First-principles data

rock-salt YbS in Fm-3m by optB86b-vdW => calculated band gap 0.00 eV; vs lab value: optical gap 0.98 eV (optical spectroscopy)
rutile GeO2 in P42/mnm by vdW-DF2 => cell volume per atom 10.3 Å³/atom; vs lab value: volume 9.22 Å³/atom (diffraction)
columbite-type NiNb<sub>2</sub>O<sub>6</sub> by revPBE => E<sub>form</sub> -2.08 eV atom⁻¹
Gd1 Rh1 in Pm-3m by PBE => net magnetic moment μ 3.51 μB per atom; vs lab value: Gd1 Rh1 (phase not stated): saturation moment per atom 3.3 μB (4.2 K)
Ca3Cr2Si3O12 in Ia-3d by r2SCAN+D3 => E<sub>form</sub> -3.14 eV atom⁻¹; vs lab value: formation enthalpy -6034.6 kJ/mol (uvarovite, 298 K)
O1 Zn1 by vdW-DF2 (remark: without LO-TO splitting) => top zone-centre optical mode 490 1/cm; vs lab value: highest zone-centre phonon 552 cm⁻¹ (the silent B1 mode, at 10 K, by inelastic neutron scattering, on a single crystal)
cubic BN by r2SCAN+D3 => cell volume per atom 5.8 Å³/atom; vs lab value: volume 5.91 Å³/atom (diffraction)
rock-salt SrTe in Fm-3m by HSE06 => elastic modulus C<sub>33</sub> 79.6 GPa, elastic modulus C<sub>44</sub> 15.9 GPa, elastic modulus C<sub>66</sub> 15.9 GPa
Heusler Pd<sub>2</sub>ZrIn by MS2 => cell length a 6.550 Å; vs lab value: a = 6.553 Å (polycrystal, powder X-ray diffraction)
Se4 Sn2 Sr1 in Fdd2 by PBE => cell length a 21.658 Å, b-axis length 21.868 Å, c-axis length 14.772 Å; vs lab value: a = 21.892, b = 21.893, c = 13.547 Å (293 K, diffraction, on the paper's own axes)
NaInO2 in R-3m by r2SCAN => cell volume per atom 12.4 Å³/atom
SrMgF4 in P21 by revPBE => cell length a 7.843 Å, b-axis length 17.251 Å, c-axis length 7.997 Å, angle β between lattice vectors a and c 104.74 degrees
Mn2 O4 Zn1 in I4<sub>1</sub>/amd by HSEsol (remark: the highest of several in any direction) => long-wavelength LO phonon frequency ω<sub>LO</sub> 755 1/cm
O2 Sr1 in I4/mmm by PBE => calculated minimum direct band gap 3.07 eV
NaBa2Cu3S5 in C2/m, on the r2SCAN structure by PBE0 => calculated band gap 2.26 eV
wolframite-type MgWO4 in P2/c by r2SCAN0 (remark: the highest polar mode's) => zone-center TO phonon frequency 918 1/cm